Compound	Symmetry	Functional	Remark	Result	expt.
Cr3Mn3O8	C2/m, No. 12	r2SCAN+U	-	largest atomic moment 3.97 μB; magnetisation 0.23 T; lead of parallel spins over the best other order -26 meV per magnetic atom	-
CuK4TeO6	P-1, No. 2	r2SCAN+U	the magnetic order is undecided	largest atomic moment 0.68 μB; magnetisation 0.00 T; lead of parallel spins over the best other order 0.0 meV per magnetic atom	-
Pb2CuP2O8	P-1, No. 2	r2SCAN+U	-	largest atomic moment 0.72 μB; magnetisation 0.00 T; lead of parallel spins over the best other order -9 meV per magnetic atom	-
Sr3Ge4O12	Im-3m, No. 229	r²SCAN	the magnetic order is undecided	largest atomic moment 0.15 μB; magnetisation 0.10 T; size of the spin polarisation at Fermi level 59 %; lead of parallel spins over the best other order 1 meV per magnetic atom	-
EuLi2GeSe4	I-42m, No. 121	r²SCAN	-	largest atomic moment 6.90 μB; magnetisation 0.00 T; lead of parallel spins over the best other order -2 meV per magnetic atom	-
Mn2TlSe4	P2/m, No. 10	r²SCAN	-	largest atomic moment 3.68 μB; magnetisation 0.45 T; size of the spin polarisation at Fermi level 100 %; lead of parallel spins over the best other order 30 meV per magnetic atom	-
KFeMo2O8	P-3m1	r2SCAN+U	-	largest atomic moment 4.05 μB; magnetisation 0.00 T; lead of parallel spins over the best other order -1 meV per magnetic atom	-
MoSi2O6	C2/c	r2SCAN+U	-	largest atomic moment 1.09 μB; magnetisation 0.21 T; lead of parallel spins over the best other order 1 meV per magnetic atom	-
CrNb2B2	P4/mbm, No. 127	r²SCAN	the magnetic order is undecided	largest atomic moment 0.34 μB; magnetisation 0.03 T; size of the spin polarisation at Fermi level 35 %; lead of parallel spins over the best other order 2 meV per magnetic atom	-
TaNiSr2O6	I4/m, No. 87	r²SCAN	the magnetic order is undecided	largest atomic moment 0.91 μB; magnetisation 0.10 T; size of the spin polarisation at Fermi level 100 %; lead of parallel spins over the best other order 0.0 meV per magnetic atom	-
TlFeMo2O8	Pnma	r2SCAN+U	-	largest atomic moment 4.03 μB; magnetisation 0.00 T; lead of parallel spins over the best other order -3 meV per magnetic atom	-
FeMnGe2	P2_1, No. 4	r²SCAN	-	largest atomic moment 2.97 μB; magnetisation 1.01 T; size of the spin polarisation at Fermi level 3 %; lead of parallel spins over the best other order 9 meV per magnetic atom	-
MnCrTi	Amm2, No. 38	r²SCAN	-	largest atomic moment 2.54 μB; magnetisation 0.00 T; size of the spin polarisation at Fermi level 0.00 %	-
Sn3Ca5H	I4/mcm, No. 140	r²SCAN	the magnetic order is undecided	largest atomic moment 0.07 μB; magnetisation 0.03 T; size of the spin polarisation at Fermi level 17 %; lead of parallel spins over the best other order 1 meV per magnetic atom	-
Fe2P3O10	P21/m	r2SCAN+U	-	largest atomic moment 3.76 μB; magnetisation 0.00 T; lead of parallel spins over the best other order -6 meV per magnetic atom	-
D019 InNi3	-	r²SCAN	the magnetic order is undecided	largest atomic moment 0.43 μB; magnetisation 0.00 T; size of the spin polarisation at Fermi level 0.00 %; lead of parallel spins over the best other order -5 meV per magnetic atom	-
TiNiF6	R-3, No. 148	r2SCAN+U	-	largest atomic moment 1.76 μB; magnetisation 0.00 T; lead of parallel spins over the best other order -2 meV per magnetic atom	-
Li3Mn2(P2O7)2	P1	r²SCAN	-	largest atomic moment 4.06 μB; magnetisation 0.39 T; lead of parallel spins over the best other order 2 meV per magnetic atom	-
GaCrSbO6	P42nm	r2SCAN+U	the magnetic order is undecided	largest atomic moment 1.75 μB; magnetisation 0.00 T; lead of parallel spins over the best other order 0.0 meV per magnetic atom	-
FeCuO3	P2/m, No. 10	r2SCAN+U	-	largest atomic moment 3.87 μB; magnetisation 0.00 T; lead of parallel spins over the best other order -181 meV per magnetic atom	-
Y5V2O12	P-1	r2SCAN+U	-	largest atomic moment 0.40 μB; magnetisation 0.00 T; lead of parallel spins over the best other order -4 meV per magnetic atom	-
cobalt orthovanadate	Cmce, No. 64	r²SCAN	-	largest atomic moment 2.52 μB; magnetisation 0.00 T; lead of parallel spins over the best other order -39 meV per magnetic atom	-
L12 AuPd3	-	r²SCAN	the magnetic order is undecided	largest atomic moment 0.25 μB; magnetisation 0.14 T; size of the spin polarisation at Fermi level 34 %; lead of parallel spins over the best other order 3 meV per magnetic atom	-
shandite Sn2Co3S2	-	r²SCAN	the magnetic order is undecided	largest atomic moment 0.44 μB; magnetisation 0.11 T; size of the spin polarisation at Fermi level 100 %; lead of parallel spins over the best other order 4 meV per magnetic atom	ordered moment 0.33 μB (rhombohedral shandite, single crystal, for Co, 10 K, SQUID hysteresis loop), saturation moment per atom 0.1314 μB (single crystal, magnetisation)
CuGdLiTe4	Pmm2, No. 25	r²SCAN	the magnetic order is undecided	largest atomic moment 7.05 μB; magnetisation 0.00 T; size of the spin polarisation at Fermi level 0.00 %; lead of parallel spins over the best other order -7 meV per magnetic atom	-
Al3Tc	Immm, No. 71	r2SCAN+rVV10	the magnetic order is undecided	largest atomic moment 0.57 μB; magnetisation 0.00 T; size of the spin polarisation at Fermi level 0.00 %; lead of parallel spins over the best other order -3 meV per magnetic atom	-
Ti5Sr3O12	Ia-3d, No. 230	r2SCAN+U	the magnetic order is undecided	largest atomic moment 0.69 μB; magnetisation 0.00 T; lead of parallel spins over the best other order 0.0 meV per magnetic atom	-
CoMg4Y9	P6_3/mmc, No. 194	r²SCAN	-	largest atomic moment 0.42 μB; magnetisation 0.04 T; size of the spin polarisation at Fermi level 18 %; lead of parallel spins over the best other order 17 meV per magnetic atom	-
IrMn2	Cmcm, No. 63	r²SCAN	-	largest atomic moment 3.68 μB; magnetisation 0.00 T; size of the spin polarisation at Fermi level 0.00 %; lead of parallel spins over the best other order -331 meV per magnetic atom	-
Y2Ge	P-62m	r2SCAN+rVV10	-	largest atomic moment 0.49 μB; magnetisation 0.30 T; size of the spin polarisation at Fermi level 78 %; lead of parallel spins over the best other order 36 meV per magnetic atom	-
WMnMg2O6	R3, No. 146	r2SCAN+U	-	largest atomic moment 4.09 μB; magnetisation 0.00 T; lead of parallel spins over the best other order -3 meV per magnetic atom	-
W2CaO6	Pnma, No. 62	HSE	-	largest atomic moment 0.22 μB; magnetisation 0.10 T	-